Simulation summary

AlAs₃In₆P₄ [R3m, no. 160] / r2SCAN / CBM effective mass: 0.06 mₑ
AuC₂K [P4/mmm, no. 123] / HSE06 / calculated band gap: 2.90 eV
BGaInSb₃ [Cc, no. 9] / HSE06 / calculated band gap: 0.91 eV
MgO₂Zn [Pmn2₁, no. 31], +1.6% biaxial strain parallel to (001) / rigid-ion Morse (force field) / volume: 12.3 Å3/atom
Ge₃S₂Sn₂Te₃ [Cm, no. 8], +0.5% strain applied along the [100] axis / HSE06 / mean transverse strain ε_trans: -0.096 %
SbScSe₃ [P2₁/m, no. 11], -1% strain applied along the [100] axis / PET-OMAD-S+D3(BJ) (machine-learned potential) / E_strained − E_unstrained: 0.092 meV per atom / uniaxial stress (tension positive): -0.392 GPa
CaN₂O₈Sn [C2/m, no. 12] / MACE-MPA-0 (machine-learned potential) (remark: doubtful: the cell is unstable against strain in DFT) / K0: 83 GPa
Cl₃V [R3̄c, no. 167] / PBEsol / magnetization M: 0.50 Bohr magnetons per atom
AuCaP [P6₃/mmc, no. 194] / PBEsol / enthalpy of formation: -0.93 eV/atom
Co4PtAl5 [P4/mmm] / r2SCAN / enthalpy of formation: -0.62 eV/atom
Bi₃Pt₄SbSc₄ [P4̄3m, no. 215] / PET-OMAD-S (machine-learned potential) / K0: 107 GPa
NZr [R3m, no. 160] / PBEsol / phonon resistivity ρph perpendicular to c at T = 300 K: 29.55 micro-ohm cm / phonon-limited resistivity along the c axis at 300 K: 54.78 micro-ohm cm / e-ph coupling constant: 0.207 / electronic mean free path at T = 300 K: 12.72 nm [measured: NZr (Fm-3m): resistivity = 14 μΩ cm (ceramic, 293 K, sintered body), electron–phonon coupling constant = 0.6266 (by McMillan's formula); NZr (cubic (A1), Fm-3m): resistivity = 13.6 μΩ cm]
Cd₅OTe₄ [I4̄m2, no. 119] / LDA / directionally averaged hole effective mass (harmonic mean): 0.618 mₑ
O₂PbZn [Pnma, no. 62], P = 8 GPa / HSE06 / calculated lowest direct bandgap: 2.761 eV
MgTe₄Zn₃ [P4̄3m, no. 215] / HSE06 / calculated band gap: 2.33 eV [measured: MgTe4Zn3 (alloy, F-43m): band gap = 2.4 eV (UV-vis-NIR transmittance)]
VSn3O8 [Immm] / HSE06 / calculated band gap: 3.08 eV
PtSe₄SnTe₄Zr₂ [Cm, no. 8] / r²SCAN+D3(BJ) / maximum zone-centre phonon frequency ω_max of the modelled cell: 253.2 1/cm / ΔE_mix vs. Pm ZrPtSe₂Te₂ and Pm ZrSnSe₂Te₂: 10.46 meV per atom
GeIn₂N₄Zn [I4̄2m, no. 121] / MACE-MPA-0+D3(BJ) (machine-learned potential) / enthalpy of formation: -0.15 eV/atom
CdHg₄La [P4/mmm, no. 123] / HSE06 / enthalpy of formation: -0.26 eV/atom
Ba₂In₂O₆Sr [C2/m, no. 12] / r2SCAN / volume: 19.0 Å3/atom
Al₂Se₄Te [I4/m, no. 87] / GW (G0W0@HSE06) / calculated lowest direct bandgap: 3.145 eV
CaFe2O4-type In₂O₄Sr, -0.8% biaxial strain parallel to (001) / r2SCAN / frequency of the lowest Γ-point optical mode (negative values denote imaginary frequencies): 73.04 1/cm / average high-frequency dielectric constant: 4.166 / polarization-averaged long-wavelength refractive index: 2.041
Hf2TiN3 [I4/mmm] / SevenNet-l3i5 (machine-learned potential) / enthalpy of formation: -1.78 eV/atom
SrVF6 [R-3m], +2% biaxial strain in the (11-20) plane / r2SCAN / frequency of the lowest Γ-point optical mode (negative values denote imaginary frequencies): -32.40 1/cm
Cu2GaBTe4 [I-4] / HSE06 / calculated band gap: 1.56 eV
AlGaN₄Sc₂ [C2/m, no. 12], +2.4% biaxial strain parallel to (001), zero out-of-plane strain / PET-OMAD-S (machine-learned potential) / E_strained − E_unstrained: 17.33 meV per atom / average in-plane stress (tensile positive): 10.86 GPa
cristobalite-type AlPO4 [I-4], -2% biaxial strain in the (001) plane / B1WC / calculated lowest direct bandgap: 7.598 eV / E_strained − E_unstrained: 1.994 meV per atom / average in-plane stress (tensile positive): -0.678 GPa
Br₂Cl₄CsInZn [C2, no. 5] / revTPSS (remark: doubtful: it includes the strain energy of another functional's geometry) / ΔE_mix vs. P312 CsZnInCl₆ and P312 CsZnInBr₆: -0.648 meV per atom
Hf₃SSe₃Te₂ [P3m1, no. 156] / BEEF-vdW / calculated band gap: 0.00 eV
CsBi2F7 [Cmmm], +1.5% uniaxial strain along [001], other dimensions held / optB88-vdW / E_strained − E_unstrained: 1.842 meV per atom / uniaxial stress (tension positive): 1.909 GPa
BaLaCd2Zn2 [P-3m1], on the lattice of BaLaAu2Zn2 / PBEsol / N(E) within ~0.2 eV of EF: 1.039 states/eV per atom / intraband plasma frequency ωp (isotropic average): 4.000 eV / ωp (basal plane): 4.511 eV / free-carrier plasma energy in the c direction: 2.703 eV / bulk resistivity × MFP, directional mean: 12.39 10⁻¹⁶ Ω m² / resistivity–mean free path product in the basal plane: 10.46 10⁻¹⁶ Ω m²
Ag₂CdTe₄V [I4̄2m, no. 121] / PBEsol+SOC / N(E) within ~0.2 eV of EF: 0.423 states/eV per atom / maximum local spin moment: 1.300 μ_B / largest magnitude of the atomic orbital moment μL: 0.025 μ_B